Simulation summary

| crystal | space group | case | theory | remark | theoretical bandgap energy [eV] | measured |
|---|---|---|---|---|---|---|
| GaCuSeTe | I212121 | - | evGW@r2SCAN | - | 0.9 | GaCuSeTe (I-42d): band gap 1.4 eV (film, optical transmittance and reflectance) |
| BaSrCdAs2 | Cmc21 | - | MS-PBEl | - | 0.9 | - |
| Ga3ZnCa | I-4m2 | - | r2SCAN+D4 | - | 0.0 | - |
| Mo3Ti4(10-11) surface | R-3m | slab thickness = 11.3 Å | HSEsol | - | 0.0 | - |
| V2Se3SH2 | Pm | - | rev-vdW-DF2 | - | 0.8 | - |
| PtIrGe4 | - | (110)-oriented slab, ca. 8 Å thick, outermost iridium exchanged for cobalt | HSE06 | - | 0.0 | - |
| Nb2TiGe2(100) surface | P4/mbm | slab thickness = 6.7 Å | PBEsol+DMFT | - | 0.0 | - |
| InAlP2 | I-42d | (110) surface, 6.0 Å film | HSE06 | - | 1.4 | Al0.5In0.5P (alloy, F-43m): smallest direct gap 2.69 eV (film, 5 K) |
| MgO2 | Pa-3 | - | PBEsol | - | 3.9 | MgO2 (Pa-3): optical gap 4.41 eV (nanostructure, UV-Vis absorption) |
| InRuLa3(10-10) surface | P63/mmc | slab thickness = 19.5 Å | HSEsol | - | 0.0 | - |
| Ga4Co2RuY | R-3m | - | HSE06 | - | 0.0 | - |
| AgPdSr2 | P21/m | - | HISS | - | 0.0 | - |
| Ni4La3Si2(110) surface | C2/m | slab thickness = 14.9 Å | HSE06 | - | 0.0 | - |
| Ir8RuFe2 | C2/m | - | HSE06 | not the ground state | 0.0 | - |
| Co2HfB2(100) surface | I4/mmm | slab thickness = 6.8 Å | mBEEF | - | 0.0 | - |
| AlGa2B2P5(010) surface | Cm | slab thickness = 3.5 Å | r2SCAN+D4 | - | 1.9 | - |
| AlCu3Ag4(11-20) surface | R3m | slab thickness = 4.2 Å | SG4 | - | 0.0 | - |
| WTiSi2C4 | P3m1 | (11-20) surface, 4.7 Å film | HSE12s | - | 0.0 | - |
| Cd3Zn2Se2Te3 | Imm2 | - | HISS | - | 1.8 | - |
| Al5Pd4Mn(101) surface | P4/mmm | slab thickness = 11.8 Å | HSE06 | - | 0.0 | - |
| Al3V2 | - | (100)-oriented slab, parent-cubic {310} orientation, with a thickness of about 9 Å | PBEsol | - | 0.0 | - |
| CuPdV3(110) surface | I4mm | slab thickness = 6.4 Å | HSE06 | - | 0.0 | - |
| TlLiSe2 | I-42d | - | WC | - | 0.8 | - |
| Ir6Al2B | - | (111) film, about 9 Å thick (on the ordered crystal's own axes) | HSE06 | - | 0.0 | - |
| Na2AgCl3 | Immm | (100) surface, 7.9 Å film | HSE06 | - | 3.8 | - |
| ordered Ta0.5Nb0.5Mo(110) surface | P4/mmm | slab thickness = 4.5 Å | rMS-RPBEl | - | 0.0 | - |
| Rh3HfGe2(10-10) surface | P63/mmc | slab thickness = 11.0 Å | HSE06 | - | 0.0 | - |
| Pd2SnSe3 | P-3m1 | (0001) surface, 5.0 Å film | HSE06 | - | 0.0 | - |
| CoPt | - | (001) film, about 7 Å thick | optPBE-vdW | - | 0.0 | - |
| AlZn8Pt6(10-11) surface | R-3 | slab thickness = 11.7 Å | HSE06 | - | 0.0 | - |
| RbK2PtO4 | I-4m2 | (100) surface, 15.8 Å film | r2SCAN+D3(BJ)-ATM | - | 0.0 | - |
| MnAu8Cu2 | C2/m | - | r2SCAN | - | 0.0 | - |